DFT-PBEsol run on Si2TaTi [P21/m], on the lattice of HfTiSi2 finished: mean density of states in a window of roughly ±0.2 eV centred on EF = 0.576 states/eV per atom
PBE+D3(BJ) run on VPtTe4 [C2/m] finished: mean distance between the tellurium site and the 3 closest atoms = 2.699 angstrom
SevenNet-l3i5 (machine-learned potential) run on BiNbO4 [Cmmm] finished: volume per atom = 14.6 A^3/atom; vs measured: BiNbO4 (P-1): volume = 13.55 Å³/atom (diffraction)
BLYP run on Co2NiRu2Si10 [Cm] finished: mean density of states in a window of roughly ±0.4 eV centred on EF = 0.351 states/eV per atom
DFT-PBEsol run on Hf4N5Zr [R-3m] finished: formation energy per atom = -1.98 eV/atom
DFT-PBEsol run on Ni [Fm-3m] finished: net spin moment = 0.59 μB/atom; vs measured: saturation moment per atom = 0.6 μB (bulk value)
DFT (LDA) run on CsF5PbSn [Fmmm] finished: computed band gap = 2.81 eV
HSE06@PBE run on 6H-CSi [P63mc], -1.2% biaxial strain in the (11-20) plane finished: computed smallest direct gap = 4.173 eV; vs measured: unstrained CSi (3C, F-43m): smallest direct gap = 5.8 eV (X5v-X1c critical point transition, assigned with band calculation, reflectivity)